We ran r²SCAN on CoPS (space group Pca21) and found that its elastic shear modulus is 138 GPa and its elastic modulus is 321 GPa.
When KLuSe2 (space group Fd-3m) is calculated with r²SCAN, the elastic shear modulus is 31 GPa and the elastic modulus is 77 GPa.
We ran r²SCAN on IrPb (space group P6_3/mmc) and found that its elastic shear modulus is 52 GPa and its elastic modulus is 139 GPa.
When Ni6Mn3Se4S4 (space group R3m) (no spin) is calculated with PBE, the elastic shear modulus is 54 GPa and the elastic modulus is 140 GPa.
We ran r²SCAN on W3MoO8 (space group P1) and found that its elastic shear modulus is 139 GPa and its elastic modulus is 360 GPa.
We ran PBE on TbMg6 (space group R-3m) and found that its elastic shear modulus is 19 GPa and its elastic modulus is 48 GPa.
We ran r²SCAN on Co3CuBe2Si2 (space group P-4m2) and found that its elastic shear modulus is 102 GPa and its elastic modulus is 263 GPa.
We ran r2SCAN+U on FeAl3O6 (space group R3) and found that its elastic shear modulus is 139 GPa and its elastic modulus is 351 GPa.
When Ba2TaO3(BO3) (space group Cc) is calculated with r²SCAN, the elastic shear modulus is 45 GPa and the elastic modulus is 117 GPa.
When FeSi (P213) is measured, the shear modulus is 116.5 GPa (ultrasonic interferometry with synchrotron X-rays) and the Young's modulus is 310 GPa. When epsilon-FeSi (space group P2_13) is calculated with PBE, the elastic shear modulus is 142 GPa and the elastic modulus is 350 GPa.
We ran r²SCAN on MgNi3N (space group Pm-3m) and found that its elastic shear modulus is 70 GPa and its elastic modulus is 187 GPa.
When HgIBr (space group Cmc21) is calculated with r2SCAN+rVV10, the elastic shear modulus is 5 GPa and the elastic modulus is 14 GPa.